Calculated properties

TaWMoRu [F-43m] / GGA-PBEsol / lowest optical phonon frequency at Γ (imaginary shown as negative): 122.5 cm-1
trigonal C3 Mo1 Si2 [P3m1, no. 156] / SevenNet-l3i5 (machine-learned potential) / lowest optical phonon frequency at Γ (imaginary shown as negative): 27.74 cm-1
cubic perovskite CsCdF3 [Pm-3m] / PET-OMat-S (machine-learned potential) / lowest optical phonon frequency at Γ (imaginary shown as negative): 75.09 cm-1
tantalum disulphide (TaS2), free-standing 2D crystal, +1.5% equibiaxial in-plane strain / GGA-PBEsol / lowest optical phonon frequency at Γ (imaginary shown as negative): 215.7 cm-1
rhombohedral Cd2 Se1 Te1 [R3m, no. 160], +2% biaxial strain parallel to (0001) / bond-order (force field) / lowest optical phonon frequency at Γ (imaginary shown as negative): 56.79 cm-1
trigonal Hf1 S1 Se3 Sn1 [P3m1, no. 156] / PET-MAD-S 1.6+D3(BJ) (machine-learned potential) / lowest optical phonon frequency at Γ (imaginary shown as negative): 21.03 cm-1
tetragonal barium aluminum tantalate (Ba2AlTaO6) [P4/mmm, no. 123] / MACE-MPA-0 (machine-learned potential) / lowest optical phonon frequency at Γ (imaginary shown as negative): 57.03 cm-1
hexagonal Al1 As1 B1 N1 [P-6m2, no. 187] / DFT-LDA / lowest optical phonon frequency at Γ (imaginary shown as negative): -78.21 cm-1
tetragonal In5 S2 Te3 [I4/mmm, no. 139] / PET-MAD-S 1.6 (machine-learned potential) / lowest optical phonon frequency at Γ (imaginary shown as negative): -63.16 cm-1
trigonal Mg1 O4 Zn3 [P3m1, no. 156], -3% axial strain along [0001] at fixed cross-section / GGA-PBEsol / lowest optical phonon frequency at Γ (imaginary shown as negative): 77.66 cm-1
trigonal As1 In6 P5 [P3m1, no. 156] / PET-OMat-S (machine-learned potential) / lowest optical phonon frequency at Γ (imaginary shown as negative): 31.78 cm-1
tetragonal lutetium orthotantalate (LuTaO4) [I41/amd, no. 141] / GGA-PBEsol / lowest optical phonon frequency at Γ (imaginary shown as negative): 61.29 cm-1 / mean electronic dielectric constant ε∞: 3.991 / static refractive index n(0) averaged over directions: 1.998 / linear birefringence (e-ray index minus o-ray index): 0.134; vs measured: LuTaO4 (M'-type fergusonite, P2/a, P2/c): electronic permittivity = 4.18 (ceramic, 300 K, infrared reflectivity fit)